Within rigid-ion Morse (force field), ZrSi₂O₆ (C222, No. 21) (+4.5% isotropic strain within the (001) plane) is found to have a strain energy of 18.05 meV per atom and a mean biaxial stress (tension positive) of 3.643 GPa.
RuCr₂NbCN (Pm, No. 6) (-1% isotropic strain within the (001) plane) was studied in SevenNet-0 (machine-learned potential) (remark: doubtful: it relaxed to a cell whose proportions differ from the given one's by over 8%), where its average volume per atom equals 11.4 Å^3/atom.
1T-hafnium(IV) selenide (P3̄m1, No. 164) was studied in DFT-LDA, where its calculated smallest valence-to-conduction band gap at the same k-point equals 1.282 eV. Experiment gives it a smallest direct gap of 2.02 eV (1T, reflectivity).
Within DFT-LDA, SnCr₃O₈ (Pmmm, No. 47) is found to have a magnetic moment of 0.50 μB/atom.
InSc₂N₃ (P4/mmm, No. 123) ([001] axis strained uniaxially by +3%) was studied in r2SCAN meta-GGA (remark: without LO-TO splitting), where its ω_max(Γ) equals 593 cm⁻¹.
Within vdW-DF-cx, W₄S₅Se₃ (P3m1, No. 156) (-1% isotropic strain within the (0001) plane) is found to have a calculated energy gap of 0.74 eV.
wurtzite aluminium antimonide was studied in GGA-PBEsol, where its average volume per atom equals 29.1 Å^3/atom. As measured, AlSb (F-43m) has a volume of 28.86 Å³/atom (diffraction).
Within PET-OMAD-S (machine-learned potential), Nb2C (Pnma) is found to have an average volume per atom of 13.8 Å^3/atom.
Nb (I4/mmm) was studied in DFT-LDA, where its average DOS within approximately ±0.4 eV of the Fermi level equals 1.053 states/eV per atom.
Within LAK, Mg10TlGa (C2) (-4.5% biaxial strain in the (001) plane, other dimensions held) is found to have an average DOS within approximately ±0.4 eV of the Fermi level of 0.325 states/eV per atom, a strain energy of 30.10 meV per atom and a mean biaxial stress (tension positive) of -5.451 GPa.
A sheet of PdPtSe2S2 (+1.5% uniaxial strain along a shortest lattice vector) was studied in GGA-PBEsol, where its unit-cell edge length a equals 5.596 Å, its b-axis length equals 5.615 Å, its mean NN distance equals 2.284 Å, its thickness excluding van der Waals radii equals 1.615 Å, its shortest Se–X distance (X in the first shell) equals 2.390 Å and its maximum first-shell Se–neighbour separation r_max equals 2.420 Å.
Within GGA-PBE, Fe₃ErC₃ (P6₃/mmc, No. 194) is found to have a unit-cell edge length a of 3.261 Å and a c of 16.25 Å.
CdBe₃O₄ (Amm2, No. 38) (using the Be₃ZnO₄ cell parameters) was studied in GGA-PBE, where its mean NN distance equals 1.640 Å and its average Cd-site bond length (4 nearest neighbors) equals 2.051 Å.
Within MS2, an isolated sheet of SnHfS₂Se₂ (uniaxially strained in-plane by -2%, normal to a shortest lattice vector) (remark: doubtful: the gap is so narrow that the bands may be crossed or inverted) is found to have a calculated smallest valence-to-conduction band gap at the same k-point of 0.755 eV.
Within CHGNet 0.3.0 (machine-learned potential), silver(I) selenide (Ag₂Se) (Pn3̄m, No. 224) is found to have an average volume per atom of 31.6 Å^3/atom. In experiments on Ag2Se (P212121), the volume is 19.80 Å³/atom (diffraction).
Within RPBE, MoSiC₂ (P3m1, No. 156) (at a pressure of 16 GPa) is found to have an average DOS within approximately ±0.2 eV of the Fermi level of 0.403 states/eV per atom.